| Compound | Space group | System | Functional | Remark | Result | measured |
|---|---|---|---|---|---|---|
| rhombohedral silver chromium diselenide | No. 160 | - | DFT (PBEsol) | - | volume 20.2 Å³/atom | volume = 20.74 Å³/atom (300 K, diffraction) |
| 1T-HfSe2 | P-3m1 | -3% biaxial strain in the (0001) plane | PET-MAD-S 1.6+D3(BJ) (machine-learned potential) | - | lowest optical phonon at the zone centre (negative if imaginary) 110.6 cm⁻¹ | - |
| cubic ordered Hf₀.₂₅Zr₀.₇₅N | No. 221 | - | DFT (PBE) | - | calculated band gap 0.00 eV | - |
| orthorhombic HfTa₃Si₄ | No. 25 | pressurized to 10 GPa | DFT (PBE) | - | density of states within about 0.2 eV of the Fermi level 0.405 states/eV per atom | - |
| orthorhombic TiNbMo₂ | No. 44 | - | DFT (PBEsol) | - | density of states within about 0.2 eV of the Fermi level 0.843 states/eV per atom | - |
| orthorhombic CoAgSn₈ | No. 21 | - | MACE-MPA-0 (machine-learned potential) | - | shear modulus (Hill average) 15.21 GPa; Young's modulus (Hill average) 41.54 GPa; Poisson's ratio (Hill average) 0.365; longitudinal speed of sound in a polycrystal 3.071 km/s; transverse speed of sound in a polycrystal 1.414 km/s; elastic Debye temperature 163.6 K | - |
| Li2AuIn | F-43m | at 5 GPa | DFT-LDA | - | calculated band gap 0.00 eV | - |
| Ga2In3BN6 | Cm | - | DFT (PBE) | - | mean distance from the Ga site to its 4 nearest neighbours 1.989 Å | - |
| monoclinic WSiC₂ | No. 8 | +0.5% axial strain in the [100] direction | DFT (PBEsol) | doubtful: the average over energy may be far from the value at the Fermi level itself, and can even change the other way | density of states within about 0.4 eV of the Fermi level 0.342 states/eV per atom | - |
| chalcopyrite magnesium silicon arsenide | - | - | revPBE+D3 | - | elastic constant C33 67.29 GPa; elastic constant C44 45.14 GPa; Poisson's ratio (Hill average) 0.321; longitudinal speed of sound in a polycrystal 5.221 km/s; transverse speed of sound in a polycrystal 2.682 km/s; elastic Debye temperature 312.1 K | - |
| tetragonal ordered Ga₀.₅Al₀.₅Bi | No. 115 | +2% axial strain in the [001] direction | DFT (PBE) | - | lattice constant a 4.536 Å; lattice constant c 6.549 Å; density 6.341 g/cm³; mean distance to the nearest neighbour 2.796 Å; shortest distance from Bi to its first shell of neighbours 2.795 Å; longest distance from Bi to its first shell of neighbours 2.800 Å | - |
| Cs2TeBrF6 | Fm-3m | - | PET-MAD-S 1.6 (machine-learned potential) | - | elastic constant C11 25.93 GPa; elastic constant C12 10.20 GPa; elastic constant C44 -0.54 GPa | - |
| Ba2ZrTiO6 | Fm-3m | - | DFT-LDA | - | calculated band gap 2.32 eV | Ba2ZrTiO6 (alloy, Pm-3m): band gap = 3.3 eV (diffuse reflectance) |
| Li2TaSbO6 | R3 | -1% biaxial strain in the (0001) plane | DFT-LDA | - | energy relative to the unstrained cell 1.907 meV/atom; mean in-plane stress, positive in tension -2.631 GPa | - |
| SnSi5 | P3m1 | on the lattice of GeSi5 | r2SCAN meta-GGA | - | density of states within about 0.2 eV of the Fermi level 0.059 states/eV per atom; shear modulus (Hill average) 55.63 GPa; Young's modulus (Hill average) 144.0 GPa; elastic constant C11 193.9 GPa; elastic constant C12 82.12 GPa; elastic constant C13 68.42 GPa | - |
| monoclinic Y₂GeSiO₇ | No. 8 | - | WC | doubtful: it includes the strain energy of another functional's geometry | formation energy -2.98 eV/atom | - |